Simulation summary

Formula	Space group	System	Theory	Remark	Result	experimental value
GaInSSe	P3m1, #156	+3% biaxial strain in the (0001) plane	GLLB-SC	-	hole mass (harmonic mean over directions) 0.229 m_e	-
rhombohedral TiCdO3	-	-	PBE	-	static dielectric constant 23.7	static permittivity 27 (powder, in the basal plane, infrared reflectance)
InLaMgO4	I4mm, #107	on the lattice of MgLaYO4	TPSS	-	mean electron effective mass 0.27 m_e	-
AlGa3In2Sb6	P3m1, #156	-	PBE	-	volume 32.5 Å³/atom	-
Zr2PbBaO6	Pmm2, #25	+3% biaxial strain in the (100) plane	PBEsol	-	volume 15.1 Å³/atom	-
HfO2	Pca2_1, #29	+2.4% uniaxial strain along [100], other dimensions held	HSE06@PBE	-	calculated smallest direct gap 6.488 eV	unstrained HfO2 (monoclinic, P21/c): smallest direct gap 5.61 eV (powder, 300 K, diffuse reflectance)
GeSi9	R3m, #160	-1.5% biaxial strain in the (0001) plane	LDA	doubtful: the gap is so narrow that the bands may be inverted	hole mass (harmonic mean over directions) 0.213 m_e	-
TlCu2Se2O10	C2/m, #12	-	HSE06	-	net magnetic moment 0.07 μB/atom	-
MgCs4As2Cl12	R-3m, #166	-0.5% biaxial strain in the (10-10) plane	PBEsol	doubtful	hole mass (harmonic mean over directions) 1.826 m_e	-
W2Mo2S3Se5	Cm	+1% biaxial strain in the (100) plane	optB88-vdW	-	mean electron effective mass 0.58 m_e	-
ScInSi2O7	C2, #5	-	r2SCAN	-	calculated band gap 4.31 eV	-
NiRu2Pd3Si3	Pm, #6	-	vdW-DF-C09	-	calculated band gap 0.00 eV	-
NbInBa2O6	P4/mmm, #123	+1% biaxial strain in the (001) plane	revPBE	-	calculated band gap 0.31 eV	-
AlFeCo2	Cmmm, #65	Cmmm order with 67% unlike pairs	PET-OMat-S (machine-learned potential)	-	shear modulus (Hill average) 98.92 GPa; Young's modulus (Hill average) 251.6 GPa; highest zone-centre vibration of the computed cell 375.7 cm⁻¹; energy relative to the Cmmm order with 50% unlike pairs -12.72 meV/atom	-
Ga2Al2P3As	Amm2	+2.4% uniaxial strain along [010], other dimensions held	PBE	without LO-TO splitting	highest zone-center phonon frequency 403 cm-1	-
In2B2N3P	P3m1	-	LDA	-	density of states within about 0.2 eV of the Fermi level 0.251 states/eV per atom	-
NbZrCN	R3m, #160	-	PBEsol	-	formation energy -1.23 eV/atom	-
Cr2YKO6	P4/mmm, #123	-	PBE	-	formation energy -2.24 eV/atom	-
Mg2AsF	R-3m, #166	at 10 GPa	CHGNet 0.3.0 (machine-learned potential)	-	volume 15.0 Å³/atom	-
Ti3NiSi8	Pm-3m	-	LDA	-	formation energy -0.19 eV/atom	-
Ti3MoS7Se	P3m1	+3.6% uniaxial strain along [11-20], other dimensions held	PBE+D3(BJ)	-	mean distance to the nearest neighbour 2.430 Å; shortest distance from S to its first shell of neighbours 2.394 Å; longest distance from S to its first shell of neighbours 2.454 Å	-
PtCoSi2	Pm, #6	at 3 GPa	LDA	-	density of states within about 0.4 eV of the Fermi level 0.256 states/eV per atom	-
Cu2NI	C2, #5	-	PBE+D3	-	density of states within about 0.2 eV of the Fermi level 0.725 states/eV per atom; mean Fermi velocity 3.231 10⁵ m/s	-
Hf2InLiO6	R3, #146	-2% uniaxial strain along [0001]	PBEsol	-	volume 11.9 Å³/atom	-